First-principles data

* Ge1 Si1 W1, film, in (110) orientation,, film thickness ~14 Å: PBE work function 4.3 eV
* Cl1 N1 Ti2 in P-6m2, O on the N site, 1 out of 9: MACE-MPA-0 (machine-learned potential) energy of substitution -2.0 eV
* L10 PtZn in P4/mmm, Pd substituting for Pt, 12.5% Pd: PBEsol density of states within about 0.4 eV of the Fermi energy 0.206 states/eV per atom
* N1 Ta2 in P-31m: MACE-MPA-0 (machine-learned potential) formation enthalpy -0.9 eV per atom [measured: formation enthalpy -270.7 kJ/mol (298.15 K, combustion bomb calorimetry)]
* hcp Ru in P63/mmc, (10-10) surface plane, 14.1 Å thick layer: PBE nearest-neighbor distance averaged over all atoms 2.640 angstrom, slab thickness d between the centres of the outermost atoms 12.35 angstrom, closest atom–atom distance 2.615 angstrom
* NaCl-type SnSe, (001) surface plane, 11.9 Å thick layer: HSE06 computed E_g 0.7 eV [measured: bulk SnSe (Pnma): band gap 0.88 eV (polycrystal, 95% dense, UV-Vis-NIR reflectance)]
* C2 Si1 Ti1 in P3m1, In on the Si site (site 3 of 3), 16.7% In-doped: PBEsol computed energy separation between the highest filled and lowest empty states 0.000 eV
* Cl1 Fe2 P1 in P4mm: rev-vdW-DF2 (remark: doubtful) density of states within about 0.2 eV of the Fermi energy 0.727 states/eV per atom, average band velocity magnitude at E_F 2.390 10⁵ m/s
* Ni1 Pt1 Si2 in Pmc21, (010) surface plane, 17.3 Å thick layer: r²SCAN+SOC density of states within about 0.2 eV of the Fermi energy 0.394 states/eV per atom
* h-BN-type MgO, (10-10) surface plane, 18.3 Å thick layer: HSE06 electron affinity (EA) 1.8 eV [measured: MgO (Fm-3m): electron affinity 1 eV]
* GaAlAs2 in Pmc21, neutral Al vacancy, 32-atom cell, from the pure elements: PBE formation energy E_f 3.7 eV
* Al2 Co1 Ni1 in P4/mmm, (110) surface plane, 10.2 Å thick layer: MEAM (force field) surface energy σ 1.5 J m-2